Calculated properties

At the HSE06@PBE level, MgCd4ZnS6 (P3m1) ((10-10) biaxial strain, ε = +1.2%) shows a calculated smallest direct gap of 2.219 eV.
At the DFT-PBE level, Ti2CN (P4/mmm) shows a density of states within about 0.2 eV of the Fermi level of 0.321 states/eV per atom and a mean Fermi velocity of 5.910 10⁵ m/s.
According to DFT (LDA), M-yttrium tantalate (C2/c) (remark: doubtful: it includes the strain energy of another functional's geometry) has an energy relative to the C2/m structure of -107.0 meV/atom.
At the AM05 level, CdZn5O6 (Cm) shows a volume of 12.5 Å³ per atom.
At the SCAN level, PdNiSn2 (Pmn21) shows a density of states within about 0.2 eV of the Fermi level of 0.247 states/eV per atom.
At the rSCAN level, GaAlNP (Pmm2) (-1% biaxial strain in the (001) plane) (remark: doubtful) shows a density of states within about 0.2 eV of the Fermi level of 0.025 states/eV per atom.
According to MACE-MPA-0 (machine-learned potential), Ce2Pt2CdPb (Cm) has a volume of 24.7 Å³ per atom.
At the MACE-MPA-0 (machine-learned potential) level, ordered In0.5Al0.5P (R3m) (under 8 GPa) shows a volume of 21.7 Å³ per atom.
At the WC level, YSc2In2N5 (R3m) ((0001) biaxial strain, ε = -1.5%) shows a hole mass (harmonic mean over directions) of 0.417 m_e.
At the rVV10 level, Mg4HfZrO8 (C2/m) (remark: doubtful) shows a hole mass (harmonic mean over directions) of 1.831 m_e.
At the DFT-r2SCAN level, L21-TiNi2Al shows an elastic constant C44 of 106.4 GPa, a Poisson's ratio (Hill average) of 0.321, a longitudinal speed of sound in a polycrystal of 6.612 km/s, a transverse speed of sound in a polycrystal of 3.396 km/s and an elastic Debye temperature of 488.1 K. When it is measured, the Debye temperature is 411 K (calorimetric, low-temperature specific heat).
According to WC, a 2D sheet of WSSe (+1.5% uniaxial strain along the shortest lattice vector, other dimensions fixed) (remark: doubtful) has an electron affinity of 3.30 eV.
According to SevenNet-l3i5 (machine-learned potential), Ni2WSn (Fm-3m) has a volume of 14.2 Å³ per atom.
At the DFT-PBEsol level, Li6CdIn5 (P3m1) ((0001) biaxial strain, ε = -1.6%) (remark: doubtful) shows a density of states within about 0.4 eV of the Fermi level of 0.138 states/eV per atom.
According to PBE+U, distorted inverse spinel lithium copper vanadate has a lattice constant a of 5.711 Å, a lattice constant b of 5.801 Å and a lattice constant c of 9.085 Å. When it is measured, a = 5.652, b = 5.81, c = 8.75 Å (diffraction, on the paper's own axes).
According to TPSS, Pt2PAsSe6 (Cm) (on the lattice of Ni2PAsSe6) has a density of states within about 0.2 eV of the Fermi level of 0.512 states/eV per atom.